Computed values

Within HLE17, AsAu2InS4 in P1, #1 is found to have an electron effective mass of 0.65 m_e.

Within r2SCAN, MgSc2GeN4 in I-42m is found to have a crystallographic density Dx of 3.822 g/cm^3, an average distance from each atom to its closest neighbor of 1.969 Å, a lattice parameter a of 4.789 Å, a lattice parameter c of 9.203 Å and a Ge-site bond length averaged over the 4 nearest neighbours of 1.887 Å.

Within optB88-vdW, CsGaSbH in P3m1 is found to have a cell volume per atom of 29.1 Å³/atom.

cubic caesium potassium antimonide (-3% biaxial strain parallel to (001)) was studied in r2SCAN, where its crystallographic density Dx equals 3.535 g/cm^3, its average distance from each atom to its closest neighbor equals 3.706 Å, its shortest center-to-vertex distance in the K coordination polyhedron equals 3.706 Å, its longest K bond length in the first coordination shell equals 3.706 Å and its strain perpendicular to the (001) plane equals 2.792 %.

Within SevenNet-l3i5 (machine-learned potential), GeSi3 in Pmma, #51 ([100] axis strained uniaxially by -1%) is found to have a strain energy per atom of 0.797 meV/atom and a tension-positive uniaxial stress of -1.206 GPa.

Within LAK, FePdPt2 in P4/mmm, #123 ([110] axis strained uniaxially by +0.75%) (remark: doubtful) is found to have an avg. Fermi velocity vF of 4.399 10⁵ m/s and a spin polarisation near the Fermi level of -54.28 %.

Ag3Cu3Mo2 in Amm2, #38 was studied in r2SCAN, where its cell volume per atom equals 14.9 Å³/atom.

Within PBEsol, KNaLiVS4 in I-4 (on the lattice of KNaLiVSe4) is found to have a lowest zone-center optical phonon frequency (negative if imaginary) of 68.40 cm⁻¹, a mean high-frequency relative permittivity of 4.539 and a static refractive index n(0) averaged over directions of 2.130.

Within HSE06, AlInP2 in P-4m2, #115 (under 1.5 GPa) is found to have a volumetric strain of -1.797 %.

Within vdW-DF-C09, W4Rh in R-3m (on the lattice of Nb4Rh) is found to have an electronic density of states near the Fermi level (within about 0.2 eV) of 1.254 states/eV per atom.

Within rVV10, Hf3TiSe5Te3 in P3m1 (at 4 GPa) is found to have a cell volume per atom of 24.6 Å³/atom.

Within HSE06, Ga4AsBi3 in R3m is found to have a cell volume per atom of 29.7 Å³/atom.

greenockite (cadmium monosulfide) was studied in PBEsol on HSE06 bands + spin-orbit coupling, where its isotropically averaged electron mobility μe at 300 K equals 385.4 cm2/V·s, its μe,ab (300 K) equals 389.1 cm2/V·s, its electron mobility μe in the c direction at 300 K equals 378.0 cm2/V·s, its average electron mobility μe parallel to the strain plane at 300 K equals 383.5 cm2/V·s, its μe at 300 K (⊥ strained plane) equals 389.1 cm2/V·s and its μp at 300 K (isotropic average) equals 23.88 cm2/V·s. In experiments on CdS (P63mc), the electron mobility is 0.034 m²/(V s), or 340 cm²/(V s) (300 K, pure), the electron mobility is 265 cm²/(V s) (in the basal plane, 295 K, drift mobility, time of flight), the electron mobility is 250 cm²/(V s) (295 K) and the hole mobility is 50 cm²/(V s) (wurtzite, 300 K).

K2Mg2SnTe4 in C2/m, #12 was studied in PBEsol, where its Debye temperature ΘD from the average sound velocity equals 168.8 K.

Cd4LaY in F-43m, #216 (at the lattice parameters of Mg4LaY) was studied in HSE03, where its theoretical energy band gap equals 0.00 eV.

Al2As3In2N in P-4m2, #115 was studied in r2SCAN, where its formation energy equals -0.33 eV atom⁻¹.

Within r2SCAN, HfPtCu2 in P4/mmm (remark: without LO-TO splitting) is found to have a top zone-centre optical mode of 186 cm⁻¹.

Al2BaMoO9Sr2 in P-3m1, #164 was studied in r2SCAN, where its maximum zone-centre vibrational frequency of the computational cell equals 790.4 cm⁻¹ and its energy of mixing ΔE_mix (reference states: Sr3Al2MoO9 and Ba3Al2MoO9, both in space group P-3m1) equals 10.24 meV/atom.

AlAsB3P3 in Amm2, #38 was studied in GFN1-xTB (tight binding), where its electronic density of states near the Fermi level (within about 0.2 eV) equals 0.008 states/eV per atom.

AgAuO4Sr2 in C2/m, #12 was studied in PBEsol, where its bulk modulus equals 92 GPa.

Pb3HgSTe3 in Pm was studied in PBEsol, where its electron effective mass equals 0.43 m_e.

AlNb4O16Sb3 in P1, #1 was studied in r2SCAN+D3(BJ), where its mean high-frequency relative permittivity equals 4.820 and its static refractive index n(0) averaged over directions equals 2.195.

Within PBEsol, As2Ga4NP in P-42m, #111 is found to have a formation energy of -0.22 eV atom⁻¹.

Al3BNi8 in P422, #89 was studied in r2SCAN, where its lowest zone-center optical phonon frequency (negative if imaginary) equals 71.19 cm⁻¹.

Within r2SCAN, Al2Ir in Fm-3m, #225 is found to have an electronic density of states near the Fermi level (within about 0.2 eV) of 0.398 states/eV per atom, an avg. Fermi velocity vF of 8.973 10⁵ m/s, a direction-averaged ωp of 7.450 eV and a direction-averaged ρλ of 8.872 10⁻¹⁶ Ω m².

Within r2SCAN, BrFr6IS2 in P-6m2, #187 is found to have a theoretical energy band gap of 1.82 eV.

SnGe3O8 in Cmmm was studied in vdW-DF, where its theoretical energy band gap equals 1.17 eV.

Within r2SCAN, Ba3Bi2 in P-3m1 is found to have a lowest zone-center optical phonon frequency (negative if imaginary) of 49.31 cm⁻¹, a κl,avg (300 K) of 0.775 W/m-K, a lattice thermal conductivity perpendicular to the c axis at 300 K of 0.763 W/m-K, a c-axis component of the lattice thermal conductivity tensor at 300 K of 0.800 W/m-K and a Tr(κL)/3 at 300 K with zero isotopic mass variance of 0.776 W/m-K.

LaMn2Sb2 in P-3m1, #164 was studied in PBEsol, where its lowest zone-center optical phonon frequency (negative if imaginary) equals 74.64 cm⁻¹.

Within LDA, SrPdTe in I41md (remark: doubtful: it includes the strain energy of another functional's geometry) is found to have a formation energy of -1.10 eV atom⁻¹.

Within PBEsol+SOC, MoSe3Te3Zr2 in Cm, #8 (remark: not the ground state) is found to have an electronic density of states near the Fermi level (within about 0.2 eV) of 0.601 states/eV per atom, a largest single-site spin moment (m_max) of 1.194 μ_B and a largest orbital moment magnitude on any atom of 0.022 μ_B.

Within PBEsol, BiNa2O6Ta in R3, #146 is found to have a harmonic mean of the directional hole effective masses of 3.735 m_e, a GH of 67.25 GPa, a Young's modulus E in the Hill approximation of 171.9 GPa, a c11 of 235.9 GPa and a c12 of 69.65 GPa.